DFT results

* FePd2Pt (P4/mmm): vdW-DF-cx net magnetic moment 1.07 μB per atom
* BaIrPdO6 (P312), (0001) plane strained biaxially by -2.4%, remaining dimensions unchanged: LAK net magnetic moment 0.33 μB per atom
* MnPt2 (Immm): r2SCAN+rVV10 (remark: not the ground state) net magnetic moment 1.38 μB per atom
* Mn2AlB2 MAB phase, (001) plane strained biaxially by +3%, remaining dimensions unchanged: r2SCAN+rVV10 net magnetic moment 0.87 μB per atom
* V3Mo3Au2 (R32): PBEsol net magnetic moment 0.16 μB per atom
* Pt6AuMn (Fm-3m): HSE06 (remark: not the ground state) net magnetic moment 0.83 μB per atom
* SrCu3O4 (Cmmm), -0.5% axial strain in the [010] direction: HSE06 (remark: doubtful) net magnetic moment 0.12 μB per atom
* hcp Ni (P63/mmc): r2SCAN+SOC net magnetic moment 0.68 μB per atom [measured: Ni (fcc, Fm-3m): saturation moment per atom = 0.61 μB]
* Ni5AuPd2 (Cmmm): HISS net magnetic moment 0.66 μB per atom
* HfVS2Se2 (C2/m): TM net magnetic moment 0.17 μB per atom
* Mn2CuGe (P4/mmm): LDA net magnetic moment 1.16 μB per atom
* L10 NiFe, applied [001]–[100] shear of +2.4%: r2SCAN net magnetic moment 1.77 μB per atom [measured: unstrained Fe0.5Ni0.5 (alloy, Fm-3m): saturation moment per atom = 1.69 μB (experimental value quoted from Swartzendruber et al.)]
* CrNi5 (Cmmm): r2SCAN net magnetic moment 0.84 μB per atom
* Ir4Co (I4/m): vdW-DF-cx net magnetic moment 0.30 μB per atom
* VPt2Se4Te2 (C2/m): r2SCAN+SOC net magnetic moment 0.20 μB per atom
* EuLaPt2Zn2 (P-3m1): HSE06 net magnetic moment 1.23 μB per atom